With WC, we obtain for the (010) orthorhombic Fe3Ni surface (space group Cmmm) (3.9 Å film) an average DOS within approximately ±0.2 eV of the Fermi level of 1.215 states/eV per atom, a spin polarisation in the vicinity of the Fermi level of -64.11 % and a highest spin magnetic moment among all atomic sites of 2.744 μ_B.

With PBEsol, we obtain for the (11-20) surface of rhombohedral Sb (space group R-3m) (4.4 Å film) an average DOS within approximately ±0.2 eV of the Fermi level of 0.306 states/eV per atom.

With PBEsol, we obtain for the (110) tetragonal ordered Hf0.5Zr0.5N surface (space group P4/mmm) (4.6 Å film) an average DOS within approximately ±0.2 eV of the Fermi level of 0.504 states/eV per atom.

With PBE, we obtain for the (001) surface of MoPt2-type VPt2 (space group Immm) (16.8 Å film) an average DOS within approximately ±0.2 eV of the Fermi level of 1.051 states/eV per atom.

Calculations on the (100) surface of La2Ni2Ga3Al (space group Cmmm) (10.6 Å film) with PBE yield an average DOS within approximately ±0.2 eV of the Fermi level of 0.960 states/eV per atom.

Calculations on the (110) tetragonal Fe2Co2PtNi surface (space group P4/mmm) (6.1 Å film) with PBEsol yield an average DOS within approximately ±0.2 eV of the Fermi level of 0.951 states/eV per atom and a highest spin magnetic moment among all atomic sites of 3.016 μ_B.

Calculations on the (010) orthorhombic IrNiSi2 surface (space group Pmc21) (17.9 Å film) with r2SCAN yield an average DOS within approximately ±0.2 eV of the Fermi level of 0.288 states/eV per atom.

With LDA, we obtain for the (010) orthorhombic HfWO4 surface (space group Cmmm) (6.9 Å film) an average DOS within approximately ±0.2 eV of the Fermi level of 0.673 states/eV per atom.

With PBEsol, we obtain for a (100)-oriented film of Cs2NF (about 7 Å thick (on the ordered crystal's own axes), with K for the outermost Cs) an average DOS within approximately ±0.2 eV of the Fermi level of 0.843 states/eV per atom.

Calculations on the (101) tetragonal La2Cu2In surface (space group P4/mbm) (5.3 Å film) with PBE yield an average DOS within approximately ±0.2 eV of the Fermi level of 0.901 states/eV per atom.

With PBE, we obtain for B2 RuAl (space group Pm-3m) an average DOS within approximately ±0.2 eV of the Fermi level of 0.807 states/eV per atom and a Fermi-surface average of v_F of 5.469 10⁵ m/s.

Calculations on the (001) orthorhombic Ti2NbCN2 surface (space group Immm) (4.6 Å film) with PBEsol yield an average DOS within approximately ±0.2 eV of the Fermi level of 0.447 states/eV per atom.

Calculations on the (10-10) rhombohedral RhCo surface (space group R-3m) (6.1 Å film) with PBE yield an average DOS within approximately ±0.2 eV of the Fermi level of 1.567 states/eV per atom, a spin polarisation in the vicinity of the Fermi level of -33.11 % and a highest spin magnetic moment among all atomic sites of 1.995 μ_B.

With PW91, we obtain for Cu3Au-type MnPt3 an average DOS within approximately ±0.2 eV of the Fermi level of 0.764 states/eV per atom, a Fermi-surface average of v_F of 4.322 10⁵ m/s, a spin polarisation in the vicinity of the Fermi level of 21.73 % and a highest spin magnetic moment among all atomic sites of 3.744 μ_B. When it is measured, the ordered moment is 3.6 μB (for Mn, 77 K, neutron diffraction with magnetization).

With PBEsol, we obtain for the (010) orthorhombic Ba2CuO3 surface (space group Immm) (6.2 Å film) an average DOS within approximately ±0.2 eV of the Fermi level of 0.325 states/eV per atom.

Calculations on the (11-20) surface of Li5TlIn (space group R3m) (11.4 Å film) with WC (remark: doubtful) yield an average DOS within approximately ±0.2 eV of the Fermi level of 0.390 states/eV per atom.